sodium calcium arsenide (NaCaAs) (space group #189) / HSE / calculated band-gap energy: 1.59 eV
calcium arsenide (Ca3As2) (space group #115) / DD-r²SCANH with spin-orbit coupling / calculated band-gap energy: 1.67 eV
BeP2O6 (space group #192) / r²SCAN+rVV10 / calculated band-gap energy: 6.54 eV
barium thorium titanium oxide (BaThTi2O6) (space group #2) / r²SCAN+U / calculated band-gap energy: 1.13 eV
magnesium aluminum selenide (MgAl2Se4) (space group #227) / HSEsol / calculated band-gap energy: 2.52 eV
AgInP2Se6 (space group #146) / vdW-DF-cx / calculated band-gap energy: 0.65 eV
Cs2NaLaP2 (space group P-4m2) / HSE06 with spin-orbit coupling / calculated band-gap energy: 2.17 eV
LaCeTeF4 (space group #160) / HSE / calculated band-gap energy: 2.98 eV
yttrium zirconium iodide (YZrI6) (space group #155) / HSE / calculated band-gap energy: 1.65 eV
Li6SrON2 (space group R3m) / DD-r²SCANH with spin-orbit coupling / calculated band-gap energy: 3.54 eV
LiGeBO3 (space group P21) / HSE / calculated band-gap energy: 5.11 eV
Ta3Ni7Ga2 (space group P-3m1), no spin / r²SCAN / calculated band-gap energy: 0.00 eV
Li6GeCN2 (space group #44) / HSE / calculated band-gap energy: 2.50 eV
Y3SBr7 (space group #156) / HSE / calculated band-gap energy: 4.29 eV
lutetium copper scandium sulfide (LuCu2ScS4) (space group #7) / HSE / calculated band-gap energy: 2.09 eV
K3Mg2SbO6 (space group #12) / r²SCAN / calculated band-gap energy: 4.00 eV
Sc3Pb intermetallic (space group #221) / r²SCAN / calculated band-gap energy: 0.00 eV
thallium lutetium fluoride (TlLuF4) (space group #57) / HSE / calculated band-gap energy: 5.52 eV
BeSiO3 (space group #122) / r²SCAN / calculated band-gap energy: 6.29 eV
barium hafnium nitride (BaHfN2) (space group #129) / DD-r²SCANH with spin-orbit coupling / calculated band-gap energy: 2.57 eV; vs observed: band gap 2.17 eV (polycrystal, optical absorption edge)
radium barium chloride (RaBa2Cl6) (space group #164) / HSE / calculated band-gap energy: 6.73 eV
MgTi4Pd3 intermetallic (space group #123) / r²SCAN / calculated band-gap energy: 0.00 eV
Y3NCl6 (space group #2) / r²SCAN+rVV10 / calculated band-gap energy: 3.64 eV
gadolinium nickel ruthenium oxide (Gd2NiRuO6) (space group #14) / r²SCAN+U / calculated band-gap energy: 0.57 eV
lithium titanium oxide (Li4Ti3O8) (space group #5) / HSE / calculated band-gap energy: 4.10 eV
C14 Nb2Co3Si / r²SCAN / calculated band-gap energy: 0.00 eV
tetragonal SrTiO3 (space group #140) / r²SCANh / calculated band-gap energy: 3.16 eV; vs observed: band gap 3.25 eV (perovskite, single crystal, 8 K, time-gated photoluminescence)
MnB2O4 (space group #4) / r²SCAN+U / calculated band-gap energy: 4.64 eV
RbLiBeF4 (space group P3) / DD-r²SCANH with spin-orbit coupling / calculated band-gap energy: 13.23 eV
LuHO (space group #62) / HSE / calculated band-gap energy: 4.76 eV
LiMo3Se3 (space group C2/m) / r²SCAN / calculated band-gap energy: 0.21 eV
magnesium aluminum fluoride (MgAlF5) (space group #71) / DD-r²SCANH / calculated band-gap energy: 13.74 eV